DFT results

AlGaNAs in P3m1, trigonal was studied in DFT (PBEsol), where its lattice constant a equals 3.520 Å, its lattice constant c equals 5.985 Å, its density equals 4.799 g/cm³, its mean distance to the nearest neighbour equals 2.084 Å and its shortest distance between two atoms equals 1.969 Å.

Within mBJ, Bi substituting for Zr (site 2 of 2) in Zr3SiO8 in Cmmm (1 in 6) is found to have a theoretical widest gap near the Fermi level of 1.857 eV and a theoretical gap between filled and empty levels of 0.000 eV.

Within DFT (PBE), Ti at the Zr position in C15b Ni5Zr (1 in 4) is found to have a lattice constant a of 6.671 Å, a mean distance from the doped site to its 16 nearest neighbours of 2.762 Å and a change in volume per atom of -1.472 %.

Be2YNbSi2 in P-3m1 was studied in DFT (PBEsol), where its density of states within about 0.4 eV of the Fermi level equals 0.251 states/eV per atom.

Zn2Cd2S3Se in Cm was studied in DFT (PBEsol), where its hole mass (harmonic mean over directions) equals 0.337 m_e and its energy of mixing from Zn4S3Se and Cd4S3Se in the Cm structure equals 26.58 meV/atom.

A nanosheet of BiSb3Te6 in Pm, monoclinic (1 layer) was studied in PBE+D3(BJ), where its cleavage energy equals 0.5 J/m².

Within DFT (PBE), ScPb2NbO6 in Amm2 is found to have a theoretical widest gap near the Fermi level of 2.857 eV and a theoretical gap between filled and empty levels of 2.857 eV. When ScPb2NbO6 (alloy, Pm-3m) is measured, the band gap is 3.2 eV (optical absorption edge).

Ti at the Ta position in MnV3Ta2 in R-3m, rhombohedral (12.5% Ti) was studied in DFT (PBEsol), where its lattice constant a equals 4.968 Å, its lattice constant c equals 11.87 Å, its mean distance from the doped site to its 16 nearest neighbours equals 2.916 Å and its change in volume per atom equals -0.314 %.

Within HSE06@PBE, Zr2HfN4 in I-42d, tetragonal is found to have a theoretical band gap of 2.7 eV.

Within DFT (PBE), a (001)-oriented surface of Na4OBr2 in I4/mmm, tetragonal (7.3 Å film) (remark: doubtful: it includes the strain energy of another functional's geometry) is found to have a surface energy of 0.1 J/m².

Within r2SCAN meta-GGA, LaFe2Ge2 in I4/mmm is found to have a density of states within about 0.2 eV of the Fermi level of 0.763 states/eV per atom.

A (0001)-oriented surface of hexagonal diamond Sn in P6_3/mmc, hexagonal (11.3 Å film, hydrogen-capped) was studied in DFT-LDA (remark: doubtful), where its density of states within about 0.2 eV of the Fermi level equals 0.023 states/eV per atom.

A (001)-oriented surface of ScLiO2 in P4_12_12, tetragonal (9.9 Å film) was studied in HSE06 hybrid DFT, where its ionization potential equals 5.9 eV.

Within DFT (PBE), Ga2Cs2Cl3F3 in R3m, rhombohedral is found to have a hole mass (harmonic mean over directions) of 1.661 m_e.

A sheet of MoSeTe in R3m (2 layers) was studied in DFT-LDA (remark: doubtful), where its electron affinity equals 4.9 eV.

Within PBE+D3(BJ), 1T-SnSe2 is found to have a theoretical band gap of 0.3 eV. As measured, SnSe2 (P-3m1) has a band gap of 1.2 eV (300 K, optical absorption).

MoLiC2 in R-3m, rhombohedral was studied in r2SCAN+rVV10 (remark: doubtful: it includes the strain energy of another functional's geometry), where its energy of formation equals 0.5 eV per atom.

Within MACE-MPA-0 (machine-learned potential), rock-salt NaCl in Fm-3m is found to have a shear modulus (Hill average) of 13.94 GPa, a Young's modulus (Hill average) of 34.17 GPa, an elastic constant C11 of 42.82 GPa, an elastic constant C12 of 9.70 GPa, an elastic constant C44 of 12.42 GPa and a Poisson's ratio (Hill average) of 0.226. In experiments on NaCl (Fm-3m), the shear modulus is 14.5 GPa (rocksalt), the Young's modulus is 40 GPa (polycrystal, hot forged), the C11 is 49.11 GPa (halite, single crystal, 298 K), the C12 is 12.4 GPa (cubic, single crystal), the C44 is 13 GPa (single crystal) and the Poisson's ratio is 0.25 (298 K).

NaAsF6 in Fm-3m was studied in PBEsol+D3, where its energy of formation equals -2.3 eV per atom.

Within DFT (PBEsol), a (10-10)-oriented surface of Al2Ru in P-3m1, trigonal (19.8 Å film) is found to have a theoretical band gap of 0.0 eV. Experiment gives bulk Al2Ru (Fddd) a band gap of 0.3 eV (polycrystal, 95% dense, Arrhenius fit of resistivity above 500 K).

Within WC, a (100)-oriented surface of ordered W0.5Mo0.5 in Cmmm, orthorhombic (9.4 Å film) is found to have a density of states within about 0.2 eV of the Fermi level of 0.970 states/eV per atom.

Within DFT (PBE), InGa3As4 in Amm2 is found to have an energy of formation of -0.3 eV per atom.

NbLiS3 in R3c, rhombohedral was studied in DFT (PBE) (remark: doubtful: the cell is unstable against strain in DFT), where its elastic constant C11 equals 78.17 GPa, its elastic constant C12 equals 30.75 GPa, its elastic constant C13 equals 28.72 GPa, its elastic constant C33 equals 77.54 GPa and its elastic constant C44 equals -3.70 GPa.

Within r2SCAN meta-GGA, a (11-20)-oriented surface of TaHfC2 in R-3m, rhombohedral (8.0 Å film) is found to have a density of states within about 0.2 eV of the Fermi level of 0.248 states/eV per atom.

TaYO4 in P2_1, monoclinic was studied in PBE0@PBE, where its theoretical widest gap near the Fermi level equals 5.759 eV and its theoretical gap between filled and empty levels equals 5.759 eV. Experimentally, TaYO4 (phase not stated) has an optical gap of 5.2 eV (luminescence excitation spectrum).

Within vdW-DF-C09, neutral Sn on the Bi site in BiSnSbTe4 in R3m, rhombohedral (28-atom cell, from the pure elements) (remark: doubtful: it includes the strain energy of another functional's geometry) is found to have a defect formation energy of -0.1 eV.

Br substituting for Se (site 1 of 3) in Mg4TeSe3 in R3m (under -3% of biaxial strain in the (0001) plane (on the ordered crystal's own axes), 1 in 12) was studied in HSE06 hybrid DFT (remark: doubtful), where its net spin moment of the cell equals 0.000 μB and its largest spin moment on one atom equals 0.000 μB.

Within HSEsol, Ga4B2Sb3P3 in P1, triclinic (remark: doubtful: the k-points may have missed a band edge, or a crossing of bands) is found to have a theoretical band gap of 0.5 eV.

Within DFT (PBE), CoFeMoCr3B4 in Pm, monoclinic is found to have an energy of formation of -0.4 eV per atom.

Cr2WSi6 in C222, orthorhombic was studied in WC, where its theoretical smallest direct gap equals 0.439 eV.

Ta3Nb2C5 in I4/mmm was studied in WC (remark: doubtful), where its density of states within about 0.4 eV of the Fermi level equals 0.329 states/eV per atom.

Within GFN1-xTB (tight binding), Ga3In2AlN6 in C2/m, monoclinic (remark: doubtful: the cell is unstable against strain in DFT) is found to have a bulk modulus of 118 GPa.